PBEsol predicts that fcc CrH₂ (remark: not the ground state) has a ΔHf of -0.03 eV atom⁻¹.
rigid-ion Morse (force field) gives strontium scandium titanium oxide (SrSc₂TiO₆) (space group #155) an atomic volume of 12.8 Å³/atom.
PBE+D3(BJ) gives AgInBi (space group Imm2) (-2% uniaxial strain along [010]) a density of states within about 0.2 eV of the Fermi energy of 0.441 states/eV per atom, an average Fermi velocity of 9.189 10⁵ m/s and a longitudinal stress in uniaxial tension (+) or compression (−) of -0.653 GPa.
r²SCAN gives zinc indium aluminum oxide (Zn₂InAlO₅) (space group #194) (under biaxial strain of +1% in the (0001) plane) an atomic volume of 11.5 Å³/atom.
PBE predicts that a nanosheet of Fe₂PCl (uniaxial Δa/a0 = +1%, with a the shortest lattice vector) (remark: doubtful: the cells may differ in a second way, such as a distortion that only some of them made, so their differences needn't come from the stated change) has a WF of 5.49 eV.
PET-OMAD-S (machine-learned potential) gives tungsten titanium carbide (WTi₃C₄) (space group #166) (under biaxial strain of +0.8% in the (101̄0) plane) an atomic volume of 10.0 Å³/atom.
PBEsol predicts that rock-salt CrN (space group #225) (remark: not the ground state) has a net magnetization of 0.95 μB per atom.
r²SCAN predicts that titanium molybdenum nitride (TiMoN₂) (space group #174) (uniaxial strain ε = +2% along [112̄0]) (remark: doubtful) has a density of states within about 0.4 eV of the Fermi energy of 0.213 states/eV per atom.
PET-OMat-S (machine-learned potential) predicts that Pb₅S₂Se₂Te (space group #166) has a bulk modulus K of 46 GPa.
PBE gives indium gallium aluminum arsenide (InGaAl₅As₇) (space group #8) (uniaxial strain ε = -1% along [010]) a longest Al–X distance (X = first-shell neighbor) of 2.501 Å and a mean transverse strain ε_trans of 0.242 %.
rigid-ion Morse (force field) gives magnesium zinc oxide (MgZn₂O₃) (space group #36) (applied [010]–[100] shear of +3%) an energy difference ΔE with respect to the unstrained lattice of 1.107 meV/atom and a shear stress σs of 1.006 GPa.
SevenNet-l3i5 (machine-learned potential) gives SnGe3 (space group P3m1) (+0.5% biaxial strain in the (11-20) plane) an atomic volume of 26.8 Å³/atom.
PBE gives BaSrRu2O6 (space group Amm2) (-1.2% biaxial strain in the (001) plane) a calculated bandgap of 0.00 eV.
r²SCAN predicts that Cd4Hg2S3Se3 (space group P-3m1) has an atomic volume of 22.0 Å³/atom.
PBEsol gives CrCuSeTe (space group #156) (uniaxial strain ε = +1.6% along [0001]) a net magnetization of 0.76 μB per atom.
PBEsol predicts that MgGeN₂ (space group #156) (uniaxial strain ε = -1.5% along [0001]) (remark: without LO-TO splitting) has a highest-frequency Γ mode without LO–TO splitting of 821 cm-1.
PBEsol gives Hg5S4Se (space group I-4m2) a ΔHf of -0.18 eV atom⁻¹.
EAM (force field) predicts that Co4AgCu3 (space group I4/mmm) has an elastic modulus C44 of 72.18 GPa and a Hill-averaged Poisson ratio of 0.345.
PBE predicts that Y2ScInN4 (space group I4/mmm) (+2% biaxial strain in the (110) plane, other dimensions held) (remark: without LO-TO splitting) has a highest-frequency Γ mode without LO–TO splitting of 455 cm-1.
rigid-ion Morse (force field) gives barium zirconium tin oxide (Ba₂ZrSnO₆) (space group #123) (+3.6% equibiaxial strain in (110), other strain components zero) an energy difference ΔE with respect to the unstrained lattice of 41.19 meV/atom and a mean in-plane stress σ∥ (positive = tensile) of 11.45 GPa.
r²SCAN gives layered perovskite Sr₂VO₄ (under biaxial strain of +1.5% in the (110) plane) an atomic volume of 13.4 Å³/atom. As measured, unstrained Sr2VO4 (I4/mmm) has a volume of 13.22 Å³/atom (diffraction).
PBEsol+D3(BJ) gives As₃N₅ (space group #44) an average electron effective mass of 0.27 m_e.
PBE gives RbHSO₄ (space group #14) (cell parameters taken from CsHSO₄) a calculated minimum direct band gap of 5.361 eV.
PBEsol gives B3 ZnO an atomic volume of 11.7 Å³/atom. As measured, ZnO (P63mc) has a volume of 11.90 Å³/atom (293 K, diffraction).